Calculated properties

At the DFT-HSE06 level, orthorhombic Cd2Hg2SSe2Te in Amm2 shows a volume of 29.8 Å³ per atom.
According to PET-MAD-S 1.6 (machine-learned potential), cubic ordered ZnTe0.25Se0.75 in P-43m has a mean lattice thermal conductivity at 300 K of 14.98 W/(m K) and a mean lattice thermal conductivity at 300 K with a single isotope of each element of 15.71 W/(m K).
At the DFT-PBEsol level, cubic AuMoZr2 in Fm-3m shows a bulk modulus of 163 GPa.
At the PBEsol+SOC level, tetragonal Ni4Pt in I4/m shows a density of states within about 0.2 eV of the Fermi level of 1.578 states/eV per atom, a largest spin moment on one atom of 0.626 μB and a largest orbital moment on one atom, in size of 0.106 μB.
At the r2SCAN+D3(BJ) level, orthorhombic Ca3F2Sn in Cmcm (remark: without LO-TO splitting) shows a top optical phonon of 415 cm⁻¹.
At the DFT (LDA) level, ScAg2InO4 in P-3m1 (remark: doubtful: it includes the strain energy of another functional's geometry) shows an energy of formation of -1.90 eV per atom.
According to DFT-r2SCAN, CsLiPdF6 in P312 has a lowest optical phonon at the zone centre (negative if imaginary) of 48.16 cm⁻¹, a mean electronic relative permittivity of 2.298, a long-wavelength refractive index (mean over directions) of 1.516 and a birefringence (extraordinary less ordinary index) of -0.022.
According to DFT-r2SCAN, trigonal AlGaN3Sc in P3m1 ((0001) plane strained biaxially by +1.5%) has an energy relative to the unstrained cell of 7.613 meV/atom and a mean in-plane stress, positive in tension of 8.356 GPa.
At the DFT-r2SCAN level, LaCu2GaGe in I4mm (on the lattice of LaRh2GaGe) shows a mean distance to the nearest neighbour of 2.638 Å and a mean distance from the Cu site to its 4 nearest neighbours of 2.481 Å.
According to DFT-r2SCAN, Sn2PbSi in P-6m2 (-3% uniaxial strain along [0001]) (remark: without LO-TO splitting) has a top optical phonon of 421 cm⁻¹.
At the DFT-r2SCAN level, In3AlN4 in P-43m (-1% biaxial strain in the (001) plane) shows a volume of 14.0 Å³ per atom.
According to LC-ωPBE, SnGe3Se3Te in Pm (-2.4% biaxial strain in the (001) plane, other dimensions held) has a calculated smallest direct gap of 4.346 eV.
According to SOGGA, trigonal BaSi2 has a density of states within about 0.2 eV of the Fermi level of 0.393 states/eV per atom and a mean Fermi velocity of 5.896 10⁵ m/s.
At the DFT-PBEsol level, orthorhombic AlAsInSb in Pmm2 (uniaxial strain ε = +1.2% along [010]) shows an energy relative to the unstrained cell of 0.930 meV/atom and a uniaxial stress, positive in tension of 0.873 GPa.
At the DFT-HSE06 level, CdZn3Te4 in P-4m2 shows a lowest optical phonon at the zone centre (negative if imaginary) of 39.58 cm⁻¹.
According to DFT-HSE06, A15 SnV3 (-1.5% strain along [110], no Poisson relaxation) has a lowest optical phonon at the zone centre (negative if imaginary) of 92.90 cm⁻¹.
According to DFT-PBEsol, TaCoRh in C2/m has a density of 13.97 g/cm³, a mean distance to the nearest neighbour of 2.567 Å, a mean distance from Rh to its 12 nearest neighbours of 2.680 Å and a mean distance from Co to its 12 nearest neighbours of 2.683 Å.
At the DFT-PBEsol level, tetragonal Cs2H4Zn in I4/mmm shows a lowest optical phonon at the zone centre (negative if imaginary) of -322.5 cm⁻¹, a mean electronic relative permittivity of 5.068, a long-wavelength refractive index (mean over directions) of 2.251 and a birefringence (extraordinary less ordinary index) of -0.261.
According to rev-vdW-DF2, Cd2Zn5STe6 in R3m (remark: doubtful: it includes the strain energy of another functional's geometry) has an energy of formation of -0.42 eV per atom.
According to DFT-PBEsol, NiAl2 in I4/mcm has a resistivity at 300 K of 8.5 μΩ cm.
According to DFT-HSE06, BeZnTe2 in R3m (+2.4% biaxial strain in the (0001) plane) has a calculated smallest direct gap of 2.744 eV.
At the DFT (LDA) level, orthorhombic Al2GaP3 in Imm2 (at 8 GPa) shows a volume of 18.6 Å³ per atom.
According to DFT-r2SCAN, monoclinic La2LuO6Y in P21/c has a calculated band gap of 4.79 eV.
According to AM05, rhombohedral Cd2Mg3S2Te3 in R3m has a lowest optical phonon at the zone centre (negative if imaginary) of 17.81 cm⁻¹.
At the DD-RSH-CAM level, monoclinic HgMg2S3 in Cc shows a calculated band gap of 3.36 eV.
At the PET-MAD-S 1.6 (machine-learned potential) level, Al3NP2 in P-4m2 shows an elastic constant C44 of 86.69 GPa, a Poisson's ratio (Hill average) of 0.245, a Vickers hardness (empirical estimate) of 10.13 GPa, a longitudinal speed of sound in a polycrystal of 8.701 km/s, a transverse speed of sound in a polycrystal of 5.053 km/s and an elastic Debye temperature of 655.5 K.
According to DFT-PBEsol, rhombohedral C6HfSi5 in R3 ((0001) plane strained biaxially by +1.5%) (remark: without LO-TO splitting) has a top optical phonon of 850 cm⁻¹.
At the DFT-r2SCAN level, tetragonal Rh2SnY in I4/mmm shows a calculated band gap of 0.00 eV.
According to DFT-PBEsol, CaRuRhAs2 in I-4m2 has an energy of formation of -0.73 eV per atom.
According to HSE12s, tetragonal Al4FeNi3 in P4/mmm (remark: without LO-TO splitting) has a top optical phonon of 425 cm⁻¹.
At the DFT-r2SCAN level, WZ InP (uniaxial strain ε = -0.8% along [11-20]) shows a volume of 25.7 Å³ per atom. When unstrained InP (F-43m) is measured, the volume is 25.27 Å³/atom (diffraction).
According to rev-vdW-DF2, MgMnSi in P4/nmm has a calculated band gap of 0.00 eV.